Calculated properties

AgGaGeS4 [I-4, no. 82] by r²SCAN (remark: without LO-TO splitting) → top zone-centre optical mode 391 cm^-1
CrGeTe3 [R-3, no. 148] by rVV10 (remark: without LO-TO splitting) → top zone-centre optical mode 266 cm^-1; vs observed: highest zone-centre phonon = 297.4 cm⁻¹ (layered rhombohedral R-3, single crystal, 8 K, polarized Raman)
GeSe2 [P41212] by PBEsol (remark: without LO-TO splitting) → top zone-centre optical mode 297 cm^-1
O4PdSe [C2/c, no. 15], [100] axis strained uniaxially by +1.2% by PBEsol (remark: without LO-TO splitting) → top zone-centre optical mode 802 cm^-1
ordered In0.5Ga0.5Te0.5S2.5 [P1, no. 1] by PET-MAD-S 1.6 (machine-learned potential) (remark: without LO-TO splitting) → top zone-centre optical mode 384 cm^-1
NOP [I212121, no. 24], [100] axis strained uniaxially by -1.6% by r²SCAN (remark: without LO-TO splitting) → top zone-centre optical mode 1277 cm^-1
ordered PbCdS1.5Se0.5 [R-3m, no. 166] by PET-MAD-S 1.6 (machine-learned potential) (remark: without LO-TO splitting) → top zone-centre optical mode 256 cm^-1
GaGe2SbSe5 [P3m1, no. 156], lattice parameters set to ScGe2SbSe5 values by rVV10 (remark: without LO-TO splitting) → top zone-centre optical mode 223 cm^-1
O2PdRb2 [Immm, no. 71] by PET-OMAD-S (machine-learned potential) (remark: without LO-TO splitting) → top zone-centre optical mode 491 cm^-1
GeMoSi3V [Cm, no. 8], (100)-plane biaxial strain: +4.5%, cell clamped out of plane by PET-MAD-S 1.6 (machine-learned potential) (remark: without LO-TO splitting) → top zone-centre optical mode 378 cm^-1
CGeSi6 [R3m, no. 160], external pressure of 15 GPa by PBEsol (remark: without LO-TO splitting) → top zone-centre optical mode 801 cm^-1
CN [Pnnm, no. 58], [010] axis strained uniaxially by +1% by HSE06 (remark: without LO-TO splitting) → top zone-centre optical mode 1398 cm^-1; vs observed: unstrained CN (Pbca): highest zone-centre phonon = 2340 cm⁻¹ (20 K, Raman spectroscopy)
V3N [P6322], on the lattice of W3N by PET-OMat-S (machine-learned potential) (remark: without LO-TO splitting) → top zone-centre optical mode 563 cm^-1
Al3CuTi2 [R-3m, no. 166], (11-20)-plane biaxial strain: +1.5% by PBEsol (remark: without LO-TO splitting) → top zone-centre optical mode 531 cm^-1
AgPd2Sn [P4/mmm, no. 123] by PBEsol (remark: without LO-TO splitting) → top zone-centre optical mode 165 cm^-1
BiNbO4 [Cmc21] by r²SCAN (remark: without LO-TO splitting) → top zone-centre optical mode 877 cm^-1; vs observed: BiNbO4 (Pnna): highest zone-centre phonon = 894 cm⁻¹ (powder, Raman scattering at room temperature)
Mo4W5 [I4/mmm, no. 139], external pressure of 10 GPa by EAM (force field) (remark: without LO-TO splitting) → top zone-centre optical mode 266 cm^-1
In2Hf2O7 [C2/m] by PBEsol (remark: without LO-TO splitting) → top zone-centre optical mode 910 cm^-1
ordered Hg0.25Zn0.75S0.75Se0.25 [R3m, no. 160] by HSE06 (remark: without LO-TO splitting) → top zone-centre optical mode 333 cm^-1
Ba2Rh [P-3m1, no. 164], lattice parameters set to Ba2Au values by PBEsol (remark: without LO-TO splitting) → top zone-centre optical mode 93 cm^-1
N2OSr3Zn [P4/mmm, no. 123] by PBEsol (remark: without LO-TO splitting) → top zone-centre optical mode 673 cm^-1
BaP2Ru2 [I4/mmm, no. 139] by PBEsol (remark: without LO-TO splitting) → top zone-centre optical mode 382 cm^-1
Ba2MgCdZn2Se6 [C2/m], -1.6% biaxial strain in the (010) plane by PBEsol (remark: without LO-TO splitting) → top zone-centre optical mode 261 cm^-1
HfTiMnAu [P4mm], on the lattice of HfTiMnNi by PET-OMat-S (machine-learned potential) (remark: without LO-TO splitting) → top zone-centre optical mode 345 cm^-1
Cd4Se2SnTe3 [Cm, no. 8], lattice parameters set to SnGe4Se2Te3 values by r²SCAN (remark: doubtful: the cells may differ in a second way, such as a distortion that only some of them made, so their differences needn't come from the stated change; without LO-TO splitting) → top zone-centre optical mode 186 cm^-1
LuSbTe [I4/mmm, no. 139] by rev-vdW-DF2 (remark: without LO-TO splitting) → top zone-centre optical mode 133 cm^-1
HfMoS3Te [P3m1, no. 156], (0001)-plane biaxial strain: +1.6% by r²SCAN+rVV10 (remark: without LO-TO splitting) → top zone-centre optical mode 384 cm^-1
AlCaF6 [Fm-3m, no. 225], under uniaxial strain of +1.5% in the [111] direction, other dimensions fixed by HSE06 (remark: without LO-TO splitting) → top zone-centre optical mode 575 cm^-1
IrRhTaZn [I-4m2, no. 119] by PBEsol (remark: without LO-TO splitting) → top zone-centre optical mode 204 cm^-1
Al4PtRh3 [Pmmm, no. 47], external pressure of 1.5 GPa by HSE06 (remark: without LO-TO splitting) → top zone-centre optical mode 341 cm^-1
Al2CaO6Sn [R3, no. 146] by r²SCAN (remark: without LO-TO splitting) → top zone-centre optical mode 744 cm^-1
ordered Mg0.5Cd0.5S0.5Se0.5 [P3m1, no. 156], external pressure of 3 GPa by r²SCAN (remark: without LO-TO splitting) → top zone-centre optical mode 350 cm^-1